At the DFT (r2SCAN) level, AcOF (space group F-43m, #216) shows an a-axis lattice thermal conductivity at 300 K (r2SCAN, phonon BTE) of 12.19 W m-1 K-1, a κ_lat,b (300 K, BTE, r2SCAN) of 12.19 W m-1 K-1, a r2SCAN BTE lattice thermal conductivity along c at 300 K of 12.19 W m-1 K-1, a phonon mean free path at 50% cumulative lattice thermal conductivity at 300 K (BTE, r2SCAN) of 50.3 nm, a mean κ_lat at 300 K with no phonon–isotope scattering (r2SCAN phonon BTE) of 12.19 W m-1 K-1 and a four-phonon (4ph) share of scattering among the phonons responsible for heat transport at 300 K from the Peierls–Boltzmann equation in r2SCAN of 6.0 %.
At the r²SCAN+rVV10 level, AlZnAsS (space group R3m, #160) shows an a-axis lattice thermal conductivity at 300 K (r2SCAN, phonon BTE) of 19.82 W m-1 K-1, a κ_lat,b (300 K, BTE, r2SCAN) of 19.82 W m-1 K-1, a r2SCAN BTE lattice thermal conductivity along c at 300 K of 18.87 W m-1 K-1, a phonon mean free path at 50% cumulative lattice thermal conductivity at 300 K (BTE, r2SCAN) of 196.7 nm, a mean κ_lat at 300 K with no phonon–isotope scattering (r2SCAN phonon BTE) of 20.14 W m-1 K-1 and a four-phonon (4ph) share of scattering among the phonons responsible for heat transport at 300 K from the Peierls–Boltzmann equation in r2SCAN of 12.6 %.
According to DFT (r2SCAN), ilmenite-type MgGeO3 has an a-axis lattice thermal conductivity at 300 K (r2SCAN, phonon BTE) of 18.24 W m-1 K-1, a κ_lat,b (300 K, BTE, r2SCAN) of 18.24 W m-1 K-1, a r2SCAN BTE lattice thermal conductivity along c at 300 K of 14.46 W m-1 K-1, a phonon mean free path at 50% cumulative lattice thermal conductivity at 300 K (BTE, r2SCAN) of 68.4 nm, a mean κ_lat at 300 K with no phonon–isotope scattering (r2SCAN phonon BTE) of 17.44 W m-1 K-1 and a four-phonon (4ph) share of scattering among the phonons responsible for heat transport at 300 K from the Peierls–Boltzmann equation in r2SCAN of 3.0 %.
According to DFT (r2SCAN), Zn2SnO4 (space group Pnma) has an a-axis lattice thermal conductivity at 300 K (r2SCAN, phonon BTE) of 4.38 W m-1 K-1, a κ_lat,b (300 K, BTE, r2SCAN) of 6.69 W m-1 K-1, a r2SCAN BTE lattice thermal conductivity along c at 300 K of 7.56 W m-1 K-1, a phonon mean free path at 50% cumulative lattice thermal conductivity at 300 K (BTE, r2SCAN) of 38.0 nm, a mean κ_lat at 300 K with no phonon–isotope scattering (r2SCAN phonon BTE) of 6.41 W m-1 K-1 and a four-phonon (4ph) share of scattering among the phonons responsible for heat transport at 300 K from the Peierls–Boltzmann equation in r2SCAN of 10.8 %.
According to r²SCAN+rVV10, GaZnAsS (space group R3m, #160) has an a-axis lattice thermal conductivity at 300 K (r2SCAN, phonon BTE) of 22.80 W m-1 K-1, a κ_lat,b (300 K, BTE, r2SCAN) of 22.80 W m-1 K-1, a r2SCAN BTE lattice thermal conductivity along c at 300 K of 21.70 W m-1 K-1, a phonon mean free path at 50% cumulative lattice thermal conductivity at 300 K (BTE, r2SCAN) of 206.8 nm, a mean κ_lat at 300 K with no phonon–isotope scattering (r2SCAN phonon BTE) of 23.09 W m-1 K-1 and a four-phonon (4ph) share of scattering among the phonons responsible for heat transport at 300 K from the Peierls–Boltzmann equation in r2SCAN of 10.4 %.
Experimentally, Al0.5Ga0.5As (alloy, F-43m) has a thermal conductivity of 11 W/(m K) (alloy). According to r²SCAN+rVV10, CuPt-ordered AlGaAs2 has an a-axis lattice thermal conductivity at 300 K (r2SCAN, phonon BTE) of 46.19 W m-1 K-1, a κ_lat,b (300 K, BTE, r2SCAN) of 46.19 W m-1 K-1, a r2SCAN BTE lattice thermal conductivity along c at 300 K of 39.65 W m-1 K-1, a phonon mean free path at 50% cumulative lattice thermal conductivity at 300 K (BTE, r2SCAN) of 187.4 nm, a mean κ_lat at 300 K with no phonon–isotope scattering (r2SCAN phonon BTE) of 44.81 W m-1 K-1 and a four-phonon (4ph) share of scattering among the phonons responsible for heat transport at 300 K from the Peierls–Boltzmann equation in r2SCAN of 10.3 %.
At the r²SCAN+rVV10 level, CuZn2AlSe4 (space group I-42m) shows an a-axis lattice thermal conductivity at 300 K (r2SCAN, phonon BTE) of 9.35 W m-1 K-1, a κ_lat,b (300 K, BTE, r2SCAN) of 9.35 W m-1 K-1, a r2SCAN BTE lattice thermal conductivity along c at 300 K of 9.79 W m-1 K-1, a phonon mean free path at 50% cumulative lattice thermal conductivity at 300 K (BTE, r2SCAN) of 175.8 nm, a mean κ_lat at 300 K with no phonon–isotope scattering (r2SCAN phonon BTE) of 9.69 W m-1 K-1 and a four-phonon (4ph) share of scattering among the phonons responsible for heat transport at 300 K from the Peierls–Boltzmann equation in r2SCAN of 15.1 %.
When TiCoSb (F-43m) is measured, the thermal conductivity is 24 W/(m K) (half-Heusler, 298 K) and the thermal conductivity is 8.07 W/(m K) (half-Heusler, 300 K, lattice part, electronic part subtracted by Wiedemann-Franz law). According to DFT (r2SCAN), half-Heusler TiCoSb (space group F-43m) has an a-axis lattice thermal conductivity at 300 K (r2SCAN, phonon BTE) of 24.97 W m-1 K-1, a κ_lat,b (300 K, BTE, r2SCAN) of 24.97 W m-1 K-1, a r2SCAN BTE lattice thermal conductivity along c at 300 K of 24.97 W m-1 K-1, a phonon mean free path at 50% cumulative lattice thermal conductivity at 300 K (BTE, r2SCAN) of 88.6 nm, a mean κ_lat at 300 K with no phonon–isotope scattering (r2SCAN phonon BTE) of 25.54 W m-1 K-1 and a four-phonon (4ph) share of scattering among the phonons responsible for heat transport at 300 K from the Peierls–Boltzmann equation in r2SCAN of 3.0 %.
At the r²SCAN+rVV10 level, ZnHgS2 (space group R3m, #160) shows an a-axis lattice thermal conductivity at 300 K (r2SCAN, phonon BTE) of 1.82 W m-1 K-1, a κ_lat,b (300 K, BTE, r2SCAN) of 1.82 W m-1 K-1, a r2SCAN BTE lattice thermal conductivity along c at 300 K of 0.88 W m-1 K-1, a phonon mean free path at 50% cumulative lattice thermal conductivity at 300 K (BTE, r2SCAN) of 7.0 nm, a mean κ_lat at 300 K with no phonon–isotope scattering (r2SCAN phonon BTE) of 1.53 W m-1 K-1 and a four-phonon (4ph) share of scattering among the phonons responsible for heat transport at 300 K from the Peierls–Boltzmann equation in r2SCAN of 32.5 %.
According to DFT (r2SCAN), CaTeO4 (space group Pbcn, #60) has an a-axis lattice thermal conductivity at 300 K (r2SCAN, phonon BTE) of 4.97 W m-1 K-1, a κ_lat,b (300 K, BTE, r2SCAN) of 4.24 W m-1 K-1, a r2SCAN BTE lattice thermal conductivity along c at 300 K of 7.74 W m-1 K-1, a phonon mean free path at 50% cumulative lattice thermal conductivity at 300 K (BTE, r2SCAN) of 53.3 nm, a mean κ_lat at 300 K with no phonon–isotope scattering (r2SCAN phonon BTE) of 5.73 W m-1 K-1 and a four-phonon (4ph) share of scattering among the phonons responsible for heat transport at 300 K from the Peierls–Boltzmann equation in r2SCAN of 3.0 %.
At the DFT (r2SCAN) level, LuNaCl4 (space group Pbcn, #60) shows an a-axis lattice thermal conductivity at 300 K (r2SCAN, phonon BTE) of 0.54 W m-1 K-1, a κ_lat,b (300 K, BTE, r2SCAN) of 0.50 W m-1 K-1, a r2SCAN BTE lattice thermal conductivity along c at 300 K of 0.83 W m-1 K-1, a phonon mean free path at 50% cumulative lattice thermal conductivity at 300 K (BTE, r2SCAN) of 12.8 nm, a mean κ_lat at 300 K with no phonon–isotope scattering (r2SCAN phonon BTE) of 0.63 W m-1 K-1 and a four-phonon (4ph) share of scattering among the phonons responsible for heat transport at 300 K from the Peierls–Boltzmann equation in r2SCAN of 15.4 %.
At the DFT (r2SCAN) level, Cu6Pd12Te (space group R-3, #148) (remark: without scattering by electrons; metallic, and in good metals electrons carry most of the heat; the lattice part leaves out scattering by electrons, so may be too high) shows an a-axis lattice thermal conductivity at 300 K (r2SCAN, phonon BTE) of 1.77 W m-1 K-1, a κ_lat,b (300 K, BTE, r2SCAN) of 1.77 W m-1 K-1, a r2SCAN BTE lattice thermal conductivity along c at 300 K of 1.77 W m-1 K-1, a mean κ_lat at 300 K with no phonon–isotope scattering (r2SCAN phonon BTE) of 1.77 W m-1 K-1 and a maximum directional lattice thermal conductivity at 300 K from the Boltzmann transport equation with r2SCAN of 1.77 W m-1 K-1.
According to DFT (r2SCAN), In3AuO6 (space group P-1, #2) has an a-axis lattice thermal conductivity at 300 K (r2SCAN, phonon BTE) of 8.57 W m-1 K-1, a κ_lat,b (300 K, BTE, r2SCAN) of 8.55 W m-1 K-1, a r2SCAN BTE lattice thermal conductivity along c at 300 K of 6.11 W m-1 K-1, a phonon mean free path at 50% cumulative lattice thermal conductivity at 300 K (BTE, r2SCAN) of 51.5 nm, a mean κ_lat at 300 K with no phonon–isotope scattering (r2SCAN phonon BTE) of 7.67 W m-1 K-1 and a four-phonon (4ph) share of scattering among the phonons responsible for heat transport at 300 K from the Peierls–Boltzmann equation in r2SCAN of 7.5 %.
At the DFT (r2SCAN) level, SnAl2ZnP4 (space group I-42m, #121) shows an a-axis lattice thermal conductivity at 300 K (r2SCAN, phonon BTE) of 37.25 W m-1 K-1, a κ_lat,b (300 K, BTE, r2SCAN) of 37.25 W m-1 K-1, a r2SCAN BTE lattice thermal conductivity along c at 300 K of 27.85 W m-1 K-1, a phonon mean free path at 50% cumulative lattice thermal conductivity at 300 K (BTE, r2SCAN) of 422.9 nm, a mean κ_lat at 300 K with no phonon–isotope scattering (r2SCAN phonon BTE) of 35.94 W m-1 K-1 and a four-phonon (4ph) share of scattering among the phonons responsible for heat transport at 300 K from the Peierls–Boltzmann equation in r2SCAN of 6.6 %.
According to r²SCAN+D4, SiAsS (space group P-1, #2) has an a-axis lattice thermal conductivity at 300 K (r2SCAN, phonon BTE) of 7.17 W m-1 K-1, a κ_lat,b (300 K, BTE, r2SCAN) of 19.47 W m-1 K-1, a r2SCAN BTE lattice thermal conductivity along c at 300 K of 4.42 W m-1 K-1, a four-phonon (4ph) share of scattering among the phonons responsible for heat transport at 300 K from the Peierls–Boltzmann equation in r2SCAN of 11.0 %, a phonon mean free path at 50% cumulative lattice thermal conductivity at 300 K (BTE, r2SCAN) of 61.4 nm and a mean κ_lat at 300 K with no phonon–isotope scattering (r2SCAN phonon BTE) of 9.39 W m-1 K-1.
According to r²SCAN+rVV10, Ca2BiScO6 (space group P21/c) has an a-axis lattice thermal conductivity at 300 K (r2SCAN, phonon BTE) of 4.24 W m-1 K-1, a κ_lat,b (300 K, BTE, r2SCAN) of 4.25 W m-1 K-1, a r2SCAN BTE lattice thermal conductivity along c at 300 K of 4.62 W m-1 K-1, a phonon mean free path at 50% cumulative lattice thermal conductivity at 300 K (BTE, r2SCAN) of 43.7 nm, a mean κ_lat at 300 K with no phonon–isotope scattering (r2SCAN phonon BTE) of 4.47 W m-1 K-1 and a four-phonon (4ph) share of scattering among the phonons responsible for heat transport at 300 K from the Peierls–Boltzmann equation in r2SCAN of 11.6 %.
At the r²SCAN+rVV10 level, InTlS2-III shows an a-axis lattice thermal conductivity at 300 K (r2SCAN, phonon BTE) of 1.83 W m-1 K-1, a κ_lat,b (300 K, BTE, r2SCAN) of 1.83 W m-1 K-1, a r2SCAN BTE lattice thermal conductivity along c at 300 K of 1.30 W m-1 K-1, a phonon mean free path at 50% cumulative lattice thermal conductivity at 300 K (BTE, r2SCAN) of 7.9 nm, a mean κ_lat at 300 K with no phonon–isotope scattering (r2SCAN phonon BTE) of 1.66 W m-1 K-1 and a four-phonon (4ph) share of scattering among the phonons responsible for heat transport at 300 K from the Peierls–Boltzmann equation in r2SCAN of 14.4 %.
According to DFT (r2SCAN), cristobalite-type BAsO4 (space group I-4) has an a-axis lattice thermal conductivity at 300 K (r2SCAN, phonon BTE) of 42.59 W m-1 K-1, a κ_lat,b (300 K, BTE, r2SCAN) of 42.59 W m-1 K-1, a r2SCAN BTE lattice thermal conductivity along c at 300 K of 35.66 W m-1 K-1, a phonon mean free path at 50% cumulative lattice thermal conductivity at 300 K (BTE, r2SCAN) of 77.8 nm, a mean κ_lat at 300 K with no phonon–isotope scattering (r2SCAN phonon BTE) of 40.38 W m-1 K-1 and a four-phonon (4ph) share of scattering among the phonons responsible for heat transport at 300 K from the Peierls–Boltzmann equation in r2SCAN of 10.8 %.
According to DFT (r2SCAN), ULu2O6 (space group Immm, #71) has an a-axis lattice thermal conductivity at 300 K (r2SCAN, phonon BTE) of 8.13 W m-1 K-1, a κ_lat,b (300 K, BTE, r2SCAN) of 8.48 W m-1 K-1, a r2SCAN BTE lattice thermal conductivity along c at 300 K of 8.16 W m-1 K-1, a phonon mean free path at 50% cumulative lattice thermal conductivity at 300 K (BTE, r2SCAN) of 22.9 nm, a mean κ_lat at 300 K with no phonon–isotope scattering (r2SCAN phonon BTE) of 8.26 W m-1 K-1 and a four-phonon (4ph) share of scattering among the phonons responsible for heat transport at 300 K from the Peierls–Boltzmann equation in r2SCAN of 5.1 %.
According to DFT (r2SCAN), FeSm2LiO6 (space group P21/c, #14) (remark: without scattering by spins) has an a-axis lattice thermal conductivity at 300 K (r2SCAN, phonon BTE) of 4.61 W m-1 K-1, a κ_lat,b (300 K, BTE, r2SCAN) of 3.41 W m-1 K-1, a r2SCAN BTE lattice thermal conductivity along c at 300 K of 5.70 W m-1 K-1, a mean κ_lat at 300 K with no phonon–isotope scattering (r2SCAN phonon BTE) of 4.63 W m-1 K-1 and a maximum directional lattice thermal conductivity at 300 K from the Boltzmann transport equation with r2SCAN of 5.74 W m-1 K-1.
Measurements on Ba3SiO (Pnma) find a thermal conductivity of 1 W/(m K) (polycrystal, 87% dense, 300 K, less the electrons' part, laser flash). According to DFT (r2SCAN), Ba3SiO (space group Pnma, #62) has an a-axis lattice thermal conductivity at 300 K (r2SCAN, phonon BTE) of 1.32 W m-1 K-1, a κ_lat,b (300 K, BTE, r2SCAN) of 1.39 W m-1 K-1, a r2SCAN BTE lattice thermal conductivity along c at 300 K of 1.44 W m-1 K-1, a phonon mean free path at 50% cumulative lattice thermal conductivity at 300 K (BTE, r2SCAN) of 9.3 nm, a mean κ_lat at 300 K with no phonon–isotope scattering (r2SCAN phonon BTE) of 1.39 W m-1 K-1 and a four-phonon (4ph) share of scattering among the phonons responsible for heat transport at 300 K from the Peierls–Boltzmann equation in r2SCAN of 12.2 %.
At the r²SCAN+rVV10 level, chalcopyrite SnBeAs2 (space group I-42d, #122) shows an a-axis lattice thermal conductivity at 300 K (r2SCAN, phonon BTE) of 26.28 W m-1 K-1, a κ_lat,b (300 K, BTE, r2SCAN) of 26.28 W m-1 K-1, a r2SCAN BTE lattice thermal conductivity along c at 300 K of 22.99 W m-1 K-1, a phonon mean free path at 50% cumulative lattice thermal conductivity at 300 K (BTE, r2SCAN) of 239.1 nm, a mean κ_lat at 300 K with no phonon–isotope scattering (r2SCAN phonon BTE) of 26.89 W m-1 K-1 and a four-phonon (4ph) share of scattering among the phonons responsible for heat transport at 300 K from the Peierls–Boltzmann equation in r2SCAN of 7.8 %.
At the DFT (r2SCAN) level, CeHf3O8 (space group P1) shows an a-axis lattice thermal conductivity at 300 K (r2SCAN, phonon BTE) of 5.00 W m-1 K-1, a κ_lat,b (300 K, BTE, r2SCAN) of 5.28 W m-1 K-1, a r2SCAN BTE lattice thermal conductivity along c at 300 K of 4.85 W m-1 K-1, a phonon mean free path at 50% cumulative lattice thermal conductivity at 300 K (BTE, r2SCAN) of 27.3 nm, a mean κ_lat at 300 K with no phonon–isotope scattering (r2SCAN phonon BTE) of 5.06 W m-1 K-1 and a four-phonon (4ph) share of scattering among the phonons responsible for heat transport at 300 K from the Peierls–Boltzmann equation in r2SCAN of 5.4 %.
At the r²SCAN+rVV10 level, rhombohedral In2ZnS4 (space group R3m, #160) shows an a-axis lattice thermal conductivity at 300 K (r2SCAN, phonon BTE) of 5.43 W m-1 K-1, a κ_lat,b (300 K, BTE, r2SCAN) of 5.43 W m-1 K-1, a r2SCAN BTE lattice thermal conductivity along c at 300 K of 1.49 W m-1 K-1, a phonon mean free path at 50% cumulative lattice thermal conductivity at 300 K (BTE, r2SCAN) of 33.8 nm, a mean κ_lat at 300 K with no phonon–isotope scattering (r2SCAN phonon BTE) of 4.19 W m-1 K-1 and a four-phonon (4ph) share of scattering among the phonons responsible for heat transport at 300 K from the Peierls–Boltzmann equation in r2SCAN of 13.1 %.